Simulation summary

crystal, symmetry, case, method, remark, electron affinity (EA) [eV], lab value
WMo2S6, Cm, "sheet, 1 layer", LDA, -, 4.33, -
MgCdCl2Br2, Cm, "2D sheet, 3 layers thick", HSE06, doubtful, 3.33, -
hafnium sulfide (HfS2), -, 2D sheet, HSEsol, -, 5.00, -
WSeTe, P63mc, "2D sheet, 1-layer-thick film", r2SCAN, doubtful, 3.32, -
BiSbTe3, C2/m, "2D sheet, 2 layers thick", PBE+D3, -, 4.41, -
3R-MoS2, R3m, "sheet, 3 layers", r²SCAN+rVV10, doubtful, 4.43, MoS2 (P63/mmc): electron affinity = 4 eV
BN, -, 2D sheet, r2SCAN, -, 0.80, -
BiSb5Te9, Cm, "2D sheet, 2 layers thick", PBE+D3(BJ), -, 4.30, -
β-NaFeO2-type LiGaS2, -, "(010) slab, 15.8 Å thick layer", optB88-vdW, -, 3.77, -
Sc2Sb2Se3Te3, -, 2D sheet, PBEsol, doubtful, 4.66, -
GeSi2, C2/m, "(100) slab, 11.8 Å layer with hydrogen surface passivation", MS2, -, 3.49, -
LiNbS3, R3c, "(11-20) surface, 12.6 Å film", PBEsol, -, 5.19, -
gold aluminum sulfide (AuAlS3), Cc, "(010) slab, 5.6 Å thick layer", PBE, -, 5.06, -
VReSeS3, -, sheet, LDA, doubtful, 4.29, -
YOCl, P4/nmm, "(101) slab, 9.9 Å thick layer", PBE, -, 2.02, -
indium sulfide (InS), C2/m, "2D sheet, 2 layers thick", PBEsol+D3(BJ), -, 3.98, -
cadmium telluride (CdTe), -, "(110) slab, 6.9 Å thick layer", PBE+D3, -, 3.67, CdTe (F-43m): electron affinity = 4.28 eV (p-type)
MoSTe, -, "V(Mo)⁰ defect in a sheet, in-plane strain εxx = εyy = +1%, 36 atoms per cell", HSE06, doubtful, 4.31, -
CdZnSSe, R3m, "(11-20) surface, 10.0 Å film", HSE06@PBE, -, 3.82, -
SiO2, -, "(110)-oriented film, film thickness ~12 Å", HSE06@PBE, -, 3.90, -
scandium copper sulfide (ScCuS2), P3m1, "(11-20) slab, 9.3 Å thick layer", PBEsol, -, 3.89, -
PtCoOSe, R3m, "(11-20) slab, 6.3 Å thick layer", PBE, -, 4.96, -
Ga3PAs2, P3m1, "(11-20) slab, 3.9 Å thick layer", PBEsol, -, 3.74, -
magnesium tin sulfide (MgSnS2), P4/mmm, "(110) slab, 11.2 Å thick layer", PBEsol, -, 3.44, -
indium copper oxide (InCu3O2), R-3m, "(0001) slab, 6.5 Å thick layer", RPBE, -, 3.58, -
ZrSiC2, P63mc, "(10-10) slab, 11.4 Å thick layer", PBEsol, -, 3.01, -
InGaNSb, R3m, "(11-20) slab, 3.9 Å thick layer", LDA, -, 3.58, -
hafnium zirconium oxide (HfZrO4), I41/a, "(110) slab, 7.1 Å thick layer", HSE03, -, 1.75, -
tungsten sulfide (WS3), P4/ncc, "2D sheet, 1-layer-thick film", SCAN, -, 4.76, -
SnGeSe4, C2/m, "2D sheet, 1-layer-thick film", LDA, -, 5.71, -
α-GeSe, Pnma, "2D sheet, 1-layer-thick film", rev-vdW-DF2, -, 3.54, GeSe (Pnma): electron affinity = 4.27 eV (ionisation energy less the band gap)
hafnium titanium oxide (HfTiO4), P21/m, "(010) slab, 3.8 Å thick layer", PBEsol, -, 3.45, -